According to HSE, a neutral Se vacancy (next to 3 Mn and 1 V) in MnVSe3 [Pm] (30-atom cell) has a largest on-site spin moment of 4.385 μB. According to r²SCAN, tantalum substituting for niobium in A15 RhNb$_{3}$ (site fraction 1/24) has an energy of substitution of -0.07 eV. According to vdW-DF2, a (100)-oriented surface of orthorhombic SnZr$_{3}$N [Cmcm, no. 63] (5.1 Å slab) has a workfunction of 3.87 eV. According to HISS, tetragonal BiBaS$_{2}$F [P4/nmm, no. 129] has a computed bandgap energy of 1.54 eV. At the r2SCAN+D3(BJ) level, rhombohedral NbTa$_{3}$Se$_{8}$ [R3m, no. 160] (remark: doubtful: the cells may differ in a second way, such as a distortion that only some of them made, so their differences needn't come from the stated change) shows a DOS within ~0.4 eV of E$_{F}$ of 0.580 states/eV per atom and an energy of mixing ΔE$_{mix}$ (reference states: TaSe$_{2}$ and NbSe$_{2}$, both in space group R3m) of -5.518 meV per atom. At the HSE level, a neutral Te interstitial in Sc2Te3 [C2/m] (30-atom cell) shows a computed widest DOS gap near the Fermi level E$_{F}$ of 0.875 eV and a computed HOMO-LUMO gap of 0.875 eV. Experiment gives Sr2SiS4 (P21/m) an optical gap of 4.35 eV (roughly, the onset of absorption, at an unstated temperature, by diffuse reflectance, on a powder). At the DSH level, a neutral Si vacancy in Sr2SiS4 [Ama2] (28-atom cell) shows a computed widest DOS gap near the Fermi level E$_{F}$ of 3.504 eV and a computed HOMO-LUMO gap of 3.504 eV. At the r2SCAN+rVV10 level, arsenic substituting for silicon in tetragonal Ni$_{2}$HfSi$_{2}$ [I4/mmm, no. 139] (site fraction 1/18) shows an energy of substitution of 0.58 eV. According to SevenNet-l3i5 (machine-learned potential), tetragonal Ga$_{12}$Cu$_{2}$LaSr [I4/mmm, no. 139] has a bulk modulus K of 64 GPa. At the TASK level, a (100)-oriented surface of orthorhombic Co$_{2}$N [Pnnm, no. 58] (8.4 Å slab) (remark: doubtful: the average over energy may be far from the value at the Fermi level itself, and can even change the other way) shows a DOS within ~0.2 eV of E$_{F}$ of 0.908 states/eV per atom. According to mBEEF, CoNiB2 [Pm] has a DOS within ~0.4 eV of E$_{F}$ of 0.436 states/eV per atom. According to LDA, a neutral zirconium-on-yttrium antisite defect (site 2 of 2) in rhombohedral ZrMnY$_{2}$S$_{6}$ [R3, no. 146] (relative to the pure elements, supercell of 30 atoms) (remark: doubtful: it includes the strain energy of another functional's geometry) has an energy of formation of 1.83 eV. At the GGA-PBEsol level, rhombohedral ScYSb$_{2}$ [R$\bar{3}$m, no. 166] shows a DOS within ~0.4 eV of E$_{F}$ of 0.189 states/eV per atom. According to r²SCAN, a neutral silver-on-cobalt antisite defect in tetragonal Cu$_{3}$AgCo [I4mm, no. 107] (25 atoms per supercell) has a total magnetic moment per cell of 7.28 μB and a largest on-site spin moment of 1.880 μB. According to GGA-PBEsol, a (010)-oriented surface of monoclinic AgSbTe$_{2}$ [C2/m, no. 12] (8.6 Å slab) has a workfunction of 4.40 eV. According to LDA, neutral carbon at an interstitial site in orthorhombic TiZr$_{2}$N [Immm, no. 71] (relative to the pure elements, supercell of 36 atoms) (remark: doubtful: it includes the strain energy of another functional's geometry) has an energy of formation of -2.00 eV. At the GGA-PBEsol level, a (100)-oriented surface of tetragonal Y$_{2}$LaMg$_{5}$ [I4/mmm, no. 139] (13.2 Å slab) shows a workfunction of 3.51 eV. According to HSE, a neutral Al vacancy (site 1 of 2) in Pt2NiCuAl2 [R3m] (24-atom cell, from the pure elements) (remark: doubtful: it includes the strain energy of another functional's geometry) has an energy of formation of 2.91 eV. According to PET-MAD-S 1.6 (machine-learned potential), monoclinic In$_{2}$Pd$_{7}$Ba$_{3}$ [C2/m, no. 12] has a lowest zone-center optical phonon frequency (negative if imaginary) of 42.05 cm-1. At the r2SCAN+SOC level, monoclinic Sn$_{5}$Cu$_{3}$Au$_{3}$Pd [Cm, no. 8] shows a DOS within ~0.4 eV of E$_{F}$ of 0.363 states/eV per atom. At the PBEsol+DMFT level, tetragonal Cu$_{11}$FeAg$_{20}$ [I4mm, no. 107] shows a largest paramagnetic-state d-shell local moment at long times of 2.598 μB and a max. instantaneous d moment of 2.733 μB. According to r²SCAN, molybdenum substituting for manganese in hexagonal Al$_{9}$Mn$_{3}$Si [P6$_{3}$/mmc, no. 194] (site fraction 1/6) has a lattice constant a of 7.509 Å, a cell length c of 7.764 Å, an avg. dopant–NN distance (12 neighbors) of 2.645 Å and a change in cell volume per atom of 2.634 %. According to rVV10, Bi3S4 [R-3m] has a lowest zone-center optical phonon frequency (negative if imaginary) of 32.24 cm-1. According to r2SCAN+rVV10, a neutral molybdenum vacancy in tetragonal MoNb$_{3}$ [P4/mmm, no. 123] (32 atoms per supercell) has a DOS within ~0.4 eV of E$_{F}$ of 1.093 states/eV per atom. At the MACE-MPA-0 (machine-learned potential) level, monoclinic CaSrBa$_{2}$Te$_{4}$ [P2/m, no. 10] shows an enthalpy of formation of -1.75 eV/atom. At the r²SCAN level, cubic V$_{4}$Co$_{3}$CaO$_{12}$ [Im$\bar{3}$, no. 204] (remark: doubtful) shows a DOS within ~0.4 eV of E$_{F}$ of 0.460 states/eV per atom and an electron spin polarization in an energy window around E$_{F}$ of 80.53 %. According to MS0, an atomically thin sheet of monoclinic Hf$_{4}$S$_{7}$Se [Cm, no. 8] (2 ML) has an ionization potential of 6.46 eV. At the SevenNet-l3i5 (machine-learned potential) level, the (010) surface of Fe2Pt2PdNi [Cm] (3.8 Å film) shows a surface formation energy of 1.26 J/m^2. According to r²SCAN, a (010)-oriented surface of monoclinic BiRhSr [P2$_{1}$/m, no. 11] (9.0 Å slab) has a workfunction of 3.91 eV. At the HSE level, hexagonal AlTaTiN [P$\bar{6}$m2, no. 187] shows a DOS within ~0.4 eV of E$_{F}$ of 0.343 states/eV per atom. According to GGA-PBEsol, MgZn3Cd2S4Se2 [P1] has a mean atomic volume of 22.5 Å³/atom. According to GGA-PBEsol, antimony substituting for aluminum (next to 7 Al and 5 Mn) in gamma2-Al$_{8}$Mn$_{5}$ (site fraction 1/16) has a DOS within ~0.4 eV of E$_{F}$ of 0.635 states/eV per atom.